At the SevenNet-l3i5 (machine-learned potential) level, SnSi2Ge3 [P3m1] (+1% uniaxial strain along [0001]) shows a lowest optical phonon at the zone centre (negative if imaginary) of 52.76 cm⁻¹.
According to DFT (PBE), hcp titanium has a volume of 17 Å³/atom. Experimentally, it has a volume of 17.64 Å³/atom (diffraction).
According to DFT (PBE), ordered Sn0.5Si0.5C [P-4m2] (+1.6% [100] uniaxial strain, lateral dimensions fixed) has a theoretical band gap of 1.1 eV.
At the DFT (PBE) level, MnHgSe2 [Cm] shows a lattice constant a of 7.353 Å, a lattice constant b of 4.307 Å, a lattice constant c of 7.381 Å, a density of 6.225 g/cm³, a mean distance to the nearest neighbour of 2.567 Å and a β of the conventional cell of 109.3 °.
According to DFT (r2SCAN), Ti3Co3PbSi2 [P-62m] has a volume of 14 Å³/atom.
According to HSE06@PBE, PbSnO2 [P4mm] has a theoretical band gap of 1.2 eV.
At the DFT (r2SCAN) level, iron platinum (FePt) [Pm-3m] (remark: not the ground state) shows a density of states within about 0.2 eV of the Fermi level of 1.118 states/eV per atom, a mean Fermi velocity of 3.758 10⁵ m/s, a spin polarisation near the Fermi level of -72.43 % and a largest spin moment on one atom of 3.254 μB. In experiments on FePt (chemically ordered), the ordered moment is 2.8 μB (for Fe, neutron diffraction).
At the PET-MAD-S 1.6 (machine-learned potential) level, WMo2N3 [Cmc21] shows a volume of 10 Å³/atom.